Computed values

## Mo2SeTe3 in P3m1, P3m1 ordered phase, 20% dissimilar pairs
rev-vdW-DF2 results
mass per unit volume: 7.455 g cm⁻³
⟨dNN⟩: 2.676 Å

## KNbSe3 in R3m
r²SCAN results
mass per unit volume: 4.425 g cm⁻³
⟨dNN⟩: 2.631 Å
unit-cell parameter a: 7.232 Å
unit-cell parameter c: 9.170 Å
average nearest-neighbor distance at the 2-coordinate Se site: 2.630 Å

## Ga2B2N3P in Cm
GGA-PBE results
mass per unit volume: 4.680 g cm⁻³
⟨dNN⟩: 1.713 Å
unit-cell parameter a: 11.42 Å
lattice parameter b: 3.082 Å
unit-cell parameter c: 5.288 Å
conventional unit cell angle β: 116.8 deg

## Al3InN4 in I4/mmm
GGA-PBEsol results
mass per unit volume: 5.487 g cm⁻³
⟨dNN⟩: 2.046 Å
unit-cell parameter a: 4.264 Å
unit-cell parameter c: 8.381 Å
average nearest-neighbor distance at the 6-coordinate Al site: 2.106 Å

## yttrium antimonide (YSb) in F-43m
r²SCAN results
mass per unit volume: 4.186 g cm⁻³
⟨dNN⟩: 3.005 Å
unit-cell parameter a: 6.940 Å
minimum distance from Y to any other atom: 3.005 Å
experiment: YSb (Fm-3m): density 5.97 g/cm³ (298 K)

## TaNbC2 in P-6m2
GGA-PBEsol results
mass per unit volume: 10.90 g cm⁻³
⟨dNN⟩: 2.255 Å
unit-cell parameter a: 3.026 Å
unit-cell parameter c: 17.15 Å
average nearest-neighbor distance at the 6-coordinate C site: 2.258 Å

## BeIn2P2S in P-6m2
r²SCAN results
mass per unit volume: 4.046 g cm⁻³
⟨dNN⟩: 2.339 Å
unit-cell parameter a: 4.029 Å
unit-cell parameter c: 9.711 Å
average nearest-neighbor distance at the 6-coordinate In site: 2.748 Å

## NbCo in P-6m2
GGA-PBEsol results
mass per unit volume: 9.105 g cm⁻³
⟨dNN⟩: 2.634 Å
unit-cell parameter a: 2.762 Å
unit-cell parameter c: 4.192 Å
average nearest-neighbor distance at the 6-coordinate Nb site: 2.634 Å

## α-zirconium in P63/mmc
GGA-PBEsol results
mass per unit volume: 6.770 g cm⁻³
⟨dNN⟩: 3.148 Å
unit-cell parameter a: 3.178 Å
unit-cell parameter c: 5.116 Å
minimum distance from Zr to any other atom: 3.148 Å
experiment: density 6.506 g/cm³ (hexagonal, 293 K), a = 3.231, c = 5.148 Å (α, hcp, 298 K)

## NiSi2 in Fm-3m, +0.75% biaxial strain in the (001) plane
GGA-PBE results
mass per unit volume: 4.711 g cm⁻³
⟨dNN⟩: 2.360 Å
shortest bond length from Si to its first coordination sphere: 2.360 Å
first-shell Si bond distance (max.): 2.360 Å
out-of-plane strain normal to (001): -1.147 %
experiment: unstrained NiSi2 (Fm-3m): density 4.83 g/cm³

## W3Ta4 in R-3m
GGA-PBEsol results
mass per unit volume: 17.56 g cm⁻³
⟨dNN⟩: 2.734 Å
unit-cell parameter a: 3.027 Å
unit-cell parameter c: 45.59 Å
average nearest-neighbor distance at the 12-coordinate Ta site: 2.927 Å

## Hf2Ti2CN3 in R3m
r²SCAN results
mass per unit volume: 9.760 g cm⁻³
⟨dNN⟩: 2.191 Å
unit-cell parameter a: 3.131 Å
unit-cell parameter c: 30.47 Å
average nearest-neighbor distance at the 6-coordinate Hf site: 2.232 Å

## SrAlSnH in P3m1
r²SCAN results
mass per unit volume: 4.341 g cm⁻³
⟨dNN⟩: 2.187 Å
unit-cell parameter a: 4.494 Å
unit-cell parameter c: 5.126 Å
average nearest-neighbor distance at the 3-coordinate Sn site: 2.674 Å

## cubic perovskite rubidium tantalate
GGA-PBE results
mass per unit volume: 7.747 g cm⁻³
⟨dNN⟩: 2.203 Å
unit-cell parameter a: 4.069 Å
minimum distance from Ta to any other atom: 2.035 Å
experiment: a = 4.041 Å (300 K, synchrotron powder XRD)

## cobalt monophosphide (CoP) in P63/mmc
r²SCAN results
mass per unit volume: 6.373 g cm⁻³
⟨dNN⟩: 2.278 Å
unit-cell parameter a: 3.345 Å
unit-cell parameter c: 4.834 Å
minimum distance from Co to any other atom: 2.278 Å
experiment: CoP (MnP type, Pnma): density 6.24 g/cm³

## Zn2NiO3 in P-3m1
GGA-PBE results
mass per unit volume: 6.655 g cm⁻³
⟨dNN⟩: 2.140 Å
unit-cell parameter a: 3.039 Å
unit-cell parameter c: 7.406 Å
average nearest-neighbor distance at the 6-coordinate Zn site: 2.156 Å

## tungsten phosphide (WP) in P63mc
GGA-PBE results
mass per unit volume: 10.87 g cm⁻³
⟨dNN⟩: 2.401 Å
unit-cell parameter a: 3.047 Å
unit-cell parameter c: 8.166 Å
average nearest-neighbor distance at the 4-coordinate P site: 2.413 Å
experiment: WP (MnP-type, Pnma): density 12.3 g/cm³

## ScAlGaN3 in C2/c
GGA-PBE results
mass per unit volume: 5.093 g cm⁻³
⟨dNN⟩: 2.083 Å
unit-cell parameter a: 5.197 Å
lattice parameter b: 9.259 Å
unit-cell parameter c: 5.236 Å
conventional unit cell angle β: 108.1 deg

## Ba2CoTaO6 in P4/mmm
GGA-PBE results
mass per unit volume: 7.452 g cm⁻³
⟨dNN⟩: 2.151 Å
unit-cell parameter a: 4.008 Å
unit-cell parameter c: 8.470 Å
average nearest-neighbor distance at the 6-coordinate Co site: 2.087 Å

## TaNbP2 in P3m1
GGA-PBE results
mass per unit volume: 7.111 g cm⁻³
⟨dNN⟩: 2.419 Å
unit-cell parameter a: 3.429 Å
unit-cell parameter c: 7.700 Å
average nearest-neighbor distance at the 4-coordinate P site: 2.437 Å

## ZrGe2O in Cmmm
GGA-PBEsol results
mass per unit volume: 6.403 g cm⁻³
⟨dNN⟩: 2.290 Å
unit-cell parameter a: 5.383 Å
lattice parameter b: 6.560 Å
unit-cell parameter c: 7.417 Å
average nearest-neighbor distance at the 7-coordinate Ge site: 2.699 Å

## In2B3N3P2 in Cm
r²SCAN results
mass per unit volume: 5.171 g cm⁻³
⟨dNN⟩: 1.760 Å
unit-cell parameter a: 10.01 Å
lattice parameter b: 3.243 Å
unit-cell parameter c: 7.899 Å
conventional unit cell angle β: 113.6 deg

## TiSnS4 in Pc
GGA-PBEsol results
mass per unit volume: 4.295 g cm⁻³
⟨dNN⟩: 2.454 Å
unit-cell parameter a: 5.937 Å
lattice parameter b: 6.305 Å
unit-cell parameter c: 6.153 Å
conventional unit cell angle β: 98.18 deg

## BaSrZr2O6 in Imm2
GGA-PBE results
remark: doubtful: the cell may not be fully relaxed
mass per unit volume: 5.607 g cm⁻³
⟨dNN⟩: 2.234 Å
unit-cell parameter a: 5.947 Å
lattice parameter b: 8.409 Å
unit-cell parameter c: 5.963 Å
average nearest-neighbor distance at the 6-coordinate Zr site: 2.105 Å